Simulation summary

CsRbH₂ [#166], (112̄0) face, film thickness 6.6 Å by GGA-PBE → electron affinity 1.15 eV
Ge₄H, freestanding sheet by BLYP → electron affinity 3.73 eV
BiSb3Se4Te2, sheet by r2SCAN+D3(BJ) → electron affinity 4.71 eV
InBr [#63] by DFT-LDA → theoretical widest gap near the Fermi level 0.819 eV, theoretical gap between filled and empty levels 0.819 eV; vs lab value: band gap = 2.13 eV (single crystal, 2 K, wavelength-modulated absorption)
In₂Al₂PAs₃ [#8], (0 1 0) face, film thickness 8.2 Å by DFT-LDA → ionization energy 5.44 eV
ScGaAl2O6 [R3] by SevenNet-l3i5 (machine-learned potential) → bulk modulus 199 GPa
BiSbTe₂ [#156], Te_Bi× center (site 1 of 3), simulation box of 36 atoms by PBE+D3(BJ) (remark: doubtful) → net spin moment of the cell 0.194 μB, largest spin moment on one atom 0.023 μB
ScGe2SbTe5 [P3m1], Al substituting for Ge (site 2 of 2), 1 in 8 by rVV10 → theoretical widest gap near the Fermi level 0.339 eV, theoretical gap between filled and empty levels 0.000 eV
MgSnO₂ [#6], V_O× center (site 4 of 6), 24-atom cell, chemical potentials of the pure elements by DFT-LDA (remark: doubtful: it includes the strain energy of another functional's geometry) → formation energy 6.52 eV
CsKAg2TiTe4 [Pma2] by SCAN → hole mass (harmonic mean over directions) 0.421 m_e
Ga₆As₅Sb [#146] by GFN1-xTB (tight binding) → elastic constant C44 22.55 GPa, Poisson's ratio (Hill average) 0.287, Vickers hardness (empirical estimate) 4.183 GPa
Al4P3As [I-42m], Ge substituting for As, under -0.5% of biaxial strain in the (001) plane, 1 in 4 by HSE06 hybrid DFT → theoretical widest gap near the Fermi level 1.097 eV, theoretical gap between filled and empty levels 0.000 eV, largest spin moment on one atom 0.271 μB
Sr₂PtAgAs₂ [#187], V_Pt× center, 24-atom cell, chemical potentials of the pure elements by BLYP (remark: doubtful: it includes the strain energy of another functional's geometry) → formation energy 0.81 eV
TiGeSi₂N₄O₂ [#1] by MACE-MPA-0 (machine-learned potential) → transverse speed of sound in a polycrystal 3.947 km/s, elastic Debye temperature 547.4 K
TaNbO5 [Cm], (010) surface, 9.6 Å film by SevenNet-l3i5 (machine-learned potential) → surface energy 0.75 J/m²
Se [P3121], under -0.8% of biaxial strain in the (0001) plane by AM05 → theoretical gap between filled and empty levels 0.155 eV
Hg₂MgSeTe₂ [#119], (1 0 0) face, film thickness 6.9 Å by GGA-PBE → ionization energy 5.21 eV
Mo₃TlTe₃ [#176], (0001) face, film thickness 6.8 Å by GGA-PBEsol → work function 4.32 eV
MgNi₂P [#62], (1 0 0) face, film thickness 16.0 Å by GGA-PBE → density of states within about 0.2 eV of the Fermi level 0.397 states/eV per atom
Pt₂S₂SeTe [#6], Sb_Te center, site fraction 1/8 by SevenNet-l3i5 (machine-learned potential) (remark: doubtful: it includes the strain energy of another functional's geometry) → substitution energy -0.15 eV
antimonselite (Sb₂Se₃), freestanding sheet, 1-layer slab by rev-vdW-DF2 → ionization energy 5.40 eV; vs lab value: Sb2Se3 (orthorhombic, Pbnm setting, Pnma): ionisation energy = 5.13 eV ((100) face, XPS valence band edge and secondary electron cut-off)
HfWMo2SeTe7 [Pm] by rev-vdW-DF2 → mean distance from W to its 6 nearest neighbours 2.728 Å, mean distance from Hf to its 6 nearest neighbours 2.794 Å
MoRuAl₄ [#65], Pb_Al center (next to 9 Al, 2 Mo and 3 Ru), site fraction 1/24 by GGA-PBE → lattice constant a 4.585 Å, lattice constant b 8.585 Å, lattice constant c 4.590 Å, mean distance from the doped site to its 14 nearest neighbours 2.967 Å, change in volume per atom 2.109 %
CoAl₆ [#12], (0 0 1) face, film thickness 6.3 Å by GGA-PBE → surface energy 0.89 J/m²
Ta₅NbAs₂P₄ [#8] by GGA-PBEsol → formation energy -0.89 eV per atom
TiNiCu [#107], (1 1 0) face, film thickness 8.9 Å by EAM (force field) → surface energy 1.62 J/m²
C15 MgZn₂, V_Zn× center, simulation box of 24 atoms by GGA-PBE → mean outward shift of the defect site's first shell of neighbours -0.096 Å, largest shift of a host atom 0.100 Å
wurtzite AlN [P63mc], (11-20) surface, 4.7 Å film by vdW-DF-cx (remark: doubtful: it includes the strain energy of another functional's geometry) → surface energy 2.85 J/m²
zinc-blende GaP [F-43m] by GGA-PBEsol → formation energy -0.41 eV per atom; vs lab value: formation enthalpy = -24.4 kcal/mol (sphalerite, 298 K, dissociation pressure)
NbMo3S8 [Pmm2], V substituting for Mo (site 1 of 3), 1 in 6 by DFT-LDA (remark: doubtful) → density of states within about 0.4 eV of the Fermi level 0.356 states/eV per atom
HfCoNiSi₂ [#119], (1 0 0) face, film thickness 5.5 Å by DFT-LDA (remark: doubtful: it includes the strain energy of another functional's geometry) → surface energy 2.93 J/m²
MnP-type RhGe by GGA-PBE (remark: doubtful: it includes the strain energy of another functional's geometry) → formation energy -0.47 eV per atom; vs lab value: formation enthalpy = -113.8 kJ/mol (direct synthesis calorimetry)